First-principles data

Tl3Fe3O2Cl8 (space group Fmm2) / r2SCAN+U+rVV10 / calculated band-gap energy: 2.2 eV
Cu3PSeS3 (space group Pmn21) / an optimally tuned hybrid with spin-orbit coupling / calculated band-gap energy: 2.0 eV [experiment: band gap = 2.06 eV (photoelectrochemical analysis)]
calcite-type InBO3 (space group R-3c) / r2SCANh / calculated band-gap energy: 4.6 eV [experiment: band gap = 5.3 eV (calcite type, powder)]
KCu₂NbSe₄ (space group Ama2) / r2SCAN / calculated band-gap energy: 1.6 eV
ZnSc₂S₄ thiospinel / an optimally tuned hybrid with spin-orbit coupling / calculated band-gap energy: 1.9 eV [experiment: band gap = 2.07 eV (powder, diffuse reflectance)]
RhAsSe (space group P2₁3) / r2SCAN / calculated band-gap energy: 1.1 eV
Ba3TiS5 (space group I4/mcm) / HSE06 / calculated band-gap energy: 2.2 eV
wurtzite InP (space group P63mc), start: r²SCAN / GW (G₀W₀@r2SCAN) / calculated band-gap energy: 1.5 eV [experiment: InP (P63mc): band gap = 1.42 eV (nanostructure, 300 K, photoluminescence)]
Ni₃Pt₃Ge₂Si (space group P6̄2m) / r2SCAN / calculated band-gap energy: 0.0 eV
TlSbB₂O₆ (space group Ama2) / HSE06 / calculated band-gap energy: 5.0 eV
Y2NiGe6 (space group Amm2) / r2SCAN / calculated band-gap energy: 0.0 eV
Na₃AgFe₂O₆ (space group C2/m) / r2SCAN+U / calculated band-gap energy: 0.8 eV
Co2IrPd2 (space group P63/mmc) / r2SCAN / calculated band-gap energy: 0.0 eV
HfICl (space group Pnma) / HSEsol / calculated band-gap energy: 1.3 eV
BaGa₂Se₄ (space group I422) / PBE / calculated band-gap energy: 1.9 eV
ilmenite-type TlSbO₃ / DD-r2SCANH with spin-orbit coupling / calculated band-gap energy: 4.0 eV